Simulation summary

Crystal	Space group	System	Functional	Mean atomic volume [Å^3/atom]	experiment
Cd3Zn3S5Se	Cm	-0.5% biaxial strain in the (001) plane	GGA-PBEsol	22	-
B2 LiAu	-	-	PW91	15	-
LaFeO3	R-3c	-	PET-OMat-S (machine-learned potential)	13	LaFeO3 (Pnma): volume 12.11 Å³/atom (diffraction)
alpha-quartz SiO2	-	+1% (0001) biaxial strain	non-SCC DFTB (tight binding)	13	unstrained SiO2 (P3221): volume 12.58 Å³/atom (298 K, diffraction)
NaZnHCl2	Pmmm	pressurized to 5 GPa	GGA-PBE	16	-
AuCo2Sn	P-6m2	-	SevenNet-l3i5 (machine-learned potential)	17	-
Pb3Si5C4Ge4	Pm	-	PET-OMat-S (machine-learned potential)	18	-
Sb2S3	R-3m	-	PBE+D3(BJ)	24	Sb2S3 (Pnma): volume 24.16 Å³/atom (diffraction)
Zn4SSeTe2	Pm	at 1.5 GPa	Stillinger-Weber (force field)	24	-
δ-AuSn	P63/mmc	-2% uniaxial strain along [1-100]	GGA-PBEsol	23	unstrained AuSn (P63/mmc): volume 22.35 Å³/atom (diffraction)
moschelite (HgI)	-	+0.75% uniaxial deformation along [100]	r2SCAN+D3(BJ)	36	unstrained HgI (I4/mmm): volume 34.92 Å³/atom (150 K, diffraction)
CuGa2SiN4	P-6m2	+2.25% biaxial strain in the (0001) plane	MACE-MPA-0 (machine-learned potential)	11	-